According to r2SCAN+DMFT at 600 K with a fixed double counting, paramagnetic, Cr₃GeC [Cmcm, no. 63] has a DMFT bandgap Eg in the PM phase of 0.0 eV, a largest DMFT instantaneous on-site magnetic moment (z component) of 2.21 Bohr magnetons and a largest screened local moment along one axis from paramagnetic DMFT of 0.97 Bohr magnetons. According to DFT-r2SCAN, Ti₃GeO₈ [Cmmm, no. 65] has an E_f of -2.92 eV/atom. According to DFT-PBEsol, MnCoSi₂ [P2₁, no. 4] has a magnetic moment per atom of 0.00 μB per atom. According to r2SCANh, In₄SeS₅ [Imma, no. 74] has an E_f of -0.78 eV/atom. According to derived from the RPA on the spins' coupling (on r2SCAN+U's orbitals), CaCuF4 [I4/mcm] (remark: too small to rank the orders) has a RPA energy of the ferromagnetic state relative to the most stable antiparallel order of -1 meV per magnetic atom. According to DFT-r2SCAN, Mg2SnSiN4 [I-42m] has a shear modulus G of 87 GPa and a modulus of elasticity in tension of 221 GPa. At the DFT-r2SCAN level, a Mn₅B₃(112) slab [I4/mcm, no. 140] shows a surface energy of 2.76 J/m2. According to DFT-r2SCAN, the (023) surface of LiNb2O5 [Cmcm] has a surface energy of 0.88 J/m2. At the DFT-r2SCAN level, zinc-blende aluminum arsenide [F4̄3m, no. 216] shows a bulk modulus B of 76 GPa. Measurements on AlAs (F-43m) find a bulk modulus of 77 GPa (zincblende). According to r2SCAN+rVV10, BaCuTeF [P4/nmm, no. 129] has a magnetic moment per atom of 0.00 μB per atom. At the DFT-r2SCAN level, Al₂TeSe₂ [Cc, no. 9] shows a magnetic moment per atom of 0.00 μB per atom. According to r2SCAN+rVV10, Bi2S6O21 [P-1] has a shear modulus G of 20 GPa and a modulus of elasticity in tension of 52 GPa. At the DFT-r2SCAN level, the (001) surface of LiBeP [P4/nmm] shows a surface energy of 0.43 J/m2. According to DFT-r2SCAN, SrRu₂B₂ [Fddd, no. 70] has a magnetic moment per atom of 0.00 μB per atom. At the DFT-HSE06 level, GaZrNbO₆ [P4₂nm, no. 102] shows a computed VBM–CBM gap of 3.77 eV. According to DFT-r2SCAN, NaScSe₂ [R3̄m, no. 166] has a computed VBM–CBM gap of 1.65 eV. According to DFT-r2SCAN, Sr₃CaCl₄F₄ [P4mm, no. 99] has a bulk modulus B of 55 GPa. According to a learned potential, quasi-harmonic to first order, on a structure that the potential relaxed and DFT didn't, tetragonal pentamolybdenum trisilicide has a coefficient of linear thermal expansion parallel to c at 300 K (machine learning force field) of 10.4 ppm/K. When it is measured, the linear thermal expansion coefficient is 13.7 10⁻⁶/K (W5Si3 type, powder, along c, 293 to 773 K, high-temperature XRD). According to r2SCAN+rVV10, Hg₂GeSiAs₄ [I4̄, no. 82] has a ρ of 6.81 g cm⁻³, a formation energy with respect to competing phases of 43 meV per atom and a cohesive energy of 2.84 eV/atom. According to DFT-r2SCAN, the (111) surface plane of maldonite (Au₂Bi) has a surface energy of 0.64 J/m2. According to DFT-r2SCAN, a PbZrO₄(001) slab [I4₁/a, no. 88] has a surface energy of 1.00 J/m2. According to r2SCAN+rVV10, Ga2SiSe [I-42d] has a shear modulus G of 38 GPa and a modulus of elasticity in tension of 96 GPa. At the DFT-r2SCAN level, Nb₇Ru₆B₈ [P6/m, no. 175] shows a bulk modulus B of 291 GPa. At the DFT-r2SCAN level, CuCrS2 [R3m] shows a shear modulus G of 47 GPa and a modulus of elasticity in tension of 123 GPa. According to r2SCAN+rVV10, Hg₂InBi₅ [Cm, no. 8] has a mean atomic volume of 30.1 Å3/atom. According to DFT-r2SCAN, Mn₂Sn [P6₃/mmc, no. 194] has a mean atomic volume of 17.8 Å3/atom. Experiment gives it a volume of 15.48 Å³/atom (diffraction). At the DFT-r2SCAN level, Sr₂Pt₃O₈ [C2/m, no. 12] (spin-restricted) shows a mean atomic volume of 14.1 Å3/atom. At the DFT-r2SCAN level, SmMnSi [P4/nmm, no. 129] shows a mean atomic volume of 20.3 Å3/atom. According to DFT-r2SCAN, NaCaBN₂ [I4̄m2, no. 119] has a computed VBM–CBM gap of 2.14 eV. At the DFT-r2SCAN level, a Gd₃Os(031) slab [Pnma, no. 62] shows a surface energy of 1.00 J/m2. At the r2SCAN+rVV10 level, Bi2ClF5 [Immm] shows a magnetic moment per atom of 0.00 μB per atom. At the DFT-r2SCAN level, a Cu₂HgSiTeS₃(111̄) slab [Cm, no. 8] (remark: may be polar) shows a surface energy of 0.41 J/m2.